Calculated properties

r2SCAN meta-GGA gives Sr2NiRh (No. 160) an atomic volume of 30.8 A^3/atom.
r2SCAN+rVV10 predicts that NdSb3Te6 (No. 11) has an atomic volume of 34.1 A^3/atom.
In experiments on NaGaO2 (Pna21), the volume is 13.12 Å³/atom (diffraction). r2SCAN meta-GGA predicts that NaGaO2 (sodium gallate) (No. 33) has an atomic volume of 13.1 A^3/atom.
r2SCAN+rVV10 gives ScSbS3 (Pnma) an atomic volume of 23.0 A^3/atom.
r2SCAN meta-GGA predicts that MnPd3O8 (No. 166) has an atomic volume of 12.5 A^3/atom.
HSE06 hybrid DFT predicts that Ba4FeNbO8 (No. 65) has an atomic volume of 15.7 A^3/atom.
HSE06 hybrid DFT predicts that NaBiHf2O6 (Imm2) has an atomic volume of 13.2 A^3/atom.
r2SCAN meta-GGA gives TiRe3 (P63/mmc) an atomic volume of 15.0 A^3/atom.
In the lab, Ag3AuS2 (P4132) shows a volume of 19.13 Å³/atom (diffraction). r2SCAN+rVV10 gives Ag3AuS2 (No. 166) an atomic volume of 24.9 A^3/atom.
r2SCAN+U predicts that Ba2CeMnO5 (No. 62) has an atomic volume of 17.3 A^3/atom.
GGA-PBEsol gives Nb4FeP (P4/mcc) an atomic volume of 15.3 A^3/atom.
r2SCAN+rVV10 gives rocksalt barium oxide (No. 225) an atomic volume of 21.0 A^3/atom.